DFT results

A nanosheet of WO2Cl2 [Pmc21] (2L) was studied in rev-vdW-DF2 (remark: doubtful), where its theoretical smallest direct gap equals 1.928 eV. In the lab, bulk WO2Cl2 (Cc) shows a band gap of 2.8 eV (UV-vis diffuse reflectance). In3Ga2P5(100) [I-4m2] (film 4.1 angstroms in thickness) was studied in PBE+D3, where its theoretical smallest direct gap equals 1.412 eV. A sheet of orthorhombic SiP [Cmc21] (2 layers) was studied in optB88-vdW, where its theoretical smallest direct gap equals 1.726 eV. As measured, bulk SiP (Cmc21) has a band gap of 1.71 eV. AlInO3(10-10) [P63/mmc] (film 11.3 angstroms in thickness) was studied in PBE, where its theoretical smallest direct gap equals 1.477 eV.